Computed values

Crystal & Space group & System & Functional & Remark & Result & lab value \\
\hline
Mo$_2$Ag$_2$Cu & I4mm, no. 107 & +2.4% uniaxial strain along [001], other dimensions held & EAM (force field) & doubtful: it relaxed to a cell whose proportions differ from the given one's by over 8% & lowest optical phonon frequency at Γ (imaginary shown as negative) 65.71 cm^-1 & - \\
NaBeN & P6$_3$/mmc, no. 194 & - & PBEsol & - & bulk elastic modulus 102 GPa & - \\
Rh$_2$Co$_3$Ni & C2/m, no. 12 & - & SevenNet-l3i5 (machine-learned potential) & - & bulk elastic modulus 223 GPa & - \\
BiAsSe & C2/m, no. 12 & at 1 GPa & MACE-MPA-0+D3(BJ) (machine-learned potential) & - & lowest optical phonon frequency at Γ (imaginary shown as negative) -58.44 cm^-1 & - \\
orthorhombic Ag$_2$SO$_4$ & - & - & LDA & - & computed band-gap energy 0.99 eV & optical gap = 3.86 eV (at room temperature, by diffuse reflectance, on a polycrystalline sample) \\
In2Al2NP3 & Pmm2 & +3% uniaxial strain along [010] & PET-OMAD-S (machine-learned potential) & - & lowest optical phonon frequency at Γ (imaginary shown as negative) 66.91 cm^-1 & - \\
B3P2Sb & P3m1 & +0.5% biaxial strain in the (0001) plane & PET-OMat-S (machine-learned potential) & - & lattice thermal conductivity at 300 K, averaged over x, y and z 109.0 W/(m K); 300 K lattice thermal conductivity (LTC) transverse to the c axis 134.6 W/(m K); c-axis lattice thermal conductivity at 300 K 57.91 W/(m K); directionally averaged lattice thermal conductivity at 300 K without isotope scattering 122.2 W/(m K) & - \\
zinc-blende GaAs & F-43m & +2.25% shear strain between [110] and [001] & r2SCANh & - & computed minimum direct band gap 1.454 eV; E$_{strained}$ − E$_{unstrained}$ 2.208 meV atom⁻¹; shear component of the stress tensor 1.391 GPa & unstrained GaAs (sphalerite, F-43m): band gap = 1.42 eV (298 K) \\